Calculations on TiTaWCo [#216] with HSE06 yield a calculated band-gap energy of 0.00 eV.
With PBEsol, we obtain for CdHgZn2Te4 [Cm] (-1% biaxial strain in the (001) plane) a calculated minimum direct band gap of 0.363 eV.
Calculations on Y2OsPt3Si4 [P-4m2] with SevenNet-l3i5 (machine-learned potential) yield a formation energy from the elements of -1.02 eV/atom.
With HSE06, we obtain for CrHf2Pd [#225] a near-Fermi-level density of states (DOS, window half-width ≈ 0.2 eV) of 0.358 states/eV per atom.
Calculations on BaIrPtO6 [#149] (biaxial ε_∥ = +0.5%, (0001) plane) with r²SCAN yield a volume of 15.5 A^3/atom.
Calculations on Na2ScBiSe2S2 [#10] ((001) in-plane biaxial strain of +1.5%, no out-of-plane cell relaxation) with LAK yield a hole effective mass (harmonic mean over directions) of 0.461 m₀ and an optical transition energy (median) of 4.804 eV.
With HISS, we obtain for MgHgSn2Sb4 [#82] a calculated minimum direct band gap of 0.509 eV and a hole effective mass (harmonic mean over directions) of 0.086 m₀.
With HSE06, we obtain for InGa2Al2P5 [#119] (biaxial ε_∥ = -4.5%, (001) plane) a calculated minimum direct band gap of 2.196 eV.
With HSE06+D3, we obtain for C3H12GaN [#160] (pressure: 8 GPa) a volume of 6.8 A^3/atom. When C3H12GaN (R3m) at ambient pressure is measured, the volume is 9.78 Å³/atom (150 K, diffraction).
With PET-MAD-S 1.6 (machine-learned potential), we obtain for Rh3Zn2Sb [#164] ([11-20] axis strained by -2.4%, remaining dimensions unchanged) a strain-induced change in total energy of 7.024 meV per atom and a stress along the uniaxial loading direction (positive for tension) of -6.756 GPa.
With HSE06, we obtain for Sc3Zr3VBi2 [#189] a formation energy from the elements of -0.32 eV/atom.
With rSCAN, we obtain for SrPdCu4 [#187] (biaxial ε_∥ = +1.5%, (0001) plane) (remark: doubtful: the k-mesh, or the interpolation on it, may be too coarse) a near-Fermi-level density of states (DOS, window half-width ≈ 0.2 eV) of 0.291 states/eV per atom.